Q: What does MACE-MPA-0 (machine-learned potential) give for the (11-20) face of MoP (P-6m2) (11.3 Å thick film)?
A: The γ_surf is 2.24 J/m^2.

Q: What does rVV10 give for a freestanding sheet of r-BN (4 layers thick) (remark: doubtful)?
A: The ionization potential is 5.91 eV.

Q: What does LDA give for the Cr(V)⁰ defect in CrVS4 (P-6m2) (supercell of 24 atoms) (remark: doubtful)?
A: The total magnetic moment per cell is 0.012 μB.

Q: What does GGA-PBEsol give for the V(Ga)⁰ defect in α-Ga2O3 (R-3c) (supercell of 40 atoms)?
A: The average outward breathing displacement of the defect's nearest neighbours is 0.157 angstrom and the maximum atomic displacement in the host lattice is 0.258 angstrom.

Q: What does GGA-PBEsol give for the (110) face of Pb4SnSe5 (I4/mmm) (6.1 Å thick film)?
A: The electron affinity χ is 3.30 eV.

Task: estimate the PBE+U result for a freestanding sheet of SnGeCr2Te6 (remark: doubtful).
Answer: ionization potential 4.57 eV

Task: estimate the PBE+D3(BJ) result for AlBNAs (P-6m2).
Answer: maximum zone-centre phonon frequency ω_max of the modelled cell 951.5 cm^-1

Task: estimate the GGA-PBE result for the V(N)⁰ defect (site 4 of 4) in Sc5InN6 (Cmmm) (supercell of 24 atoms).
Answer: average outward breathing displacement of the defect's nearest neighbours 0.022 angstrom and maximum atomic displacement in the host lattice 0.184 angstrom

Task: estimate the GGA-PBEsol result for InAlGa2Sb4 (Pmm2).
Answer: average volume per atom 30.6 A^3/atom

Task: estimate the PBE+D3(BJ) result for a freestanding sheet of BiSbSeTe2 (R3m) (3 layers thick) (remark: doubtful).
Answer: electron affinity χ 4.62 eV

Q: What does GGA-PBEsol give for ordered NaBr0.25Cl0.75 (Pm-3m)?
A: The average volume per atom is 22.9 A^3/atom.

Q: What does revPBE+D3 give for the (100) face of ordered HgSe0.4Te0.6 (Imm2) (6.9 Å thick film)?
A: The ionization potential is 4.94 eV.

Task: estimate the SevenNet-l3i5+D3(BJ) (machine-learned potential) result for Mg2CdHg2S5 (I-4m2).
Answer: elastic stiffness coefficient c44 19.69 GPa, isotropic Poisson ratio (VRH) 0.386, longitudinal sound velocity vl (polycrystalline) 3.873 km s⁻¹, shear sound speed (polycrystalline) 1.671 km s⁻¹ and θD from elastic constants 193.9 K

Task: estimate the GGA-PBE result for Ru2B3 (P63/mmc).
Answer: DOS within ~0.2 eV of EF 0.205 states/eV per atom

Q: What does GGA-PBEsol give for the (100) face of TiVSi2 (Immm) (5.1 Å thick film)?
A: The γ_surf is 2.07 J/m^2.

Q: What does HSE06@PBE give for ordered Ta1.5Nb0.5O5 (Pmm2)?
A: The computed largest energy gap near the Fermi level is 3.640 eV and the computed energy separation between the highest filled and lowest empty states is 3.640 eV.

Q: What does LDA give for WMoS2Se2 (Pm) (remark: doubtful: it includes the strain energy of another functional's geometry)?
A: The ΔHf is -0.87 eV/atom.

Task: estimate the GGA-PBE result for the (010) surface of HfTi3N2 (Amm2) (13.9 Å film) (remark: doubtful: it includes the strain energy of another functional's geometry).
Answer: γ_surf 2.23 J/m^2

Task: estimate the r²SCAN result for the (010) face of TiWSi4 (Amm2) (5.0 Å thick film) (remark: doubtful: it includes the strain energy of another functional's geometry).
Answer: γ_surf 1.95 J/m^2

Task: estimate the r²SCAN result for a neutral Cu interstitial in Ge3Si3N8 (C2) (28-atom cell, from the pure elements) (remark: doubtful: it includes the strain energy of another functional's geometry).
Answer: defect formation enthalpy ΔHf 6.85 eV

Task: estimate the LDA result for the (010) face of CrWB2 (Amm2) (7.6 Å thick film) (remark: doubtful).
Answer: vacuum work function 5.00 eV

In the lab, HgS (P3221) shows a band gap of 2.0 eV.
Task: estimate the GGA-PBEsol result for cinnabar (HgS) (P3221).
Answer: computed largest energy gap near the Fermi level 1.192 eV and computed energy separation between the highest filled and lowest empty states 1.192 eV

Task: estimate the LDA result for the (11-20) face of Ti2CO (R-3m) (4.5 Å thick film).
Answer: DOS within ~0.2 eV of EF 0.487 states/eV per atom

Task: estimate the GGA-PBE result for Ge2SiN4 (Pm).
Answer: length of lattice vector a 7.963 angstrom, unit cell dimension b 3.050 angstrom and lattice constant c 7.972 angstrom

Q: What does GGA-PBEsol give for Hf2TiC2O (I4/mmm)?
A: The DOS within ~0.2 eV of EF is 0.325 states/eV per atom.

Task: estimate the LDA result for KNaTiO3 (C2/c) (remark: doubtful: it includes the strain energy of another functional's geometry).
Answer: ΔHf -2.71 eV/atom

Q: What does PET-OMat-S+D3(BJ) (machine-learned potential) give for Li2Sc2TeSe3 (R3m) (remark: doubtful: the cell and its end members may not have kept one structure)?
A: The mixing enthalpy with respect to R3m LiScTe2 and R3m LiScSe2 is 6.523 meV atom⁻¹.

Q: What does PBE+D3(BJ) give for a sheet of SnBiSbS4 (remark: doubtful)?
A: The electron affinity χ is 5.32 eV.

Task: estimate the r²SCAN result for a freestanding sheet of Ge3Si3P4As2.
Answer: computed largest energy gap near the Fermi level 1.891 eV and computed energy separation between the highest filled and lowest empty states 1.891 eV

Q: What does SevenNet-0 (machine-learned potential) give for the V(Pd)⁰ defect in L12 TiPd3 (Ti-rich case, periodic cell with 32 atoms)?
A: The defect formation enthalpy ΔHf is 0.64 eV.

Q: What does LDA give for the Bi(Hf) defect (site 1 of 2) in Hf3SnO8 (Immm) (1 of 6 replaced) (remark: doubtful: it includes the strain energy of another functional's geometry)?
A: The substitution energy E_sub is 8.29 eV.

Q: What does GFN1-xTB (tight binding) give for SnCSi22 (P1)?
A: The average volume per atom is 21.1 A^3/atom.